Computed values

tetragonal scheelite BiVO4, C2/c symmetry prior to optimization
functional: GGA-PBE
volume: 13.1 Å^3/atom
observed: BiVO4 (Pbcn): volume = 13.46 Å³/atom (diffraction)